Simulation summary

compound, symmetry, system, method, volume [Å³/atom], experiment
ZnCd2O3 (zinc cadmium oxide), #36, -, SevenNet-0+D3(BJ) (machine-learned potential), 15.0, -
SrCO3, R3m, -, SevenNet-0 (machine-learned potential), 13.4, SrCO3 (Pnma): volume = 12.76 Å³/atom (diffraction)
Cu2CdSiS2Te2, #5, uniaxially strained by +1% along [001], r2SCAN, 23.3, -
SrPbP (strontium lead phosphide), #129, -, optB88-vdW, 30.6, -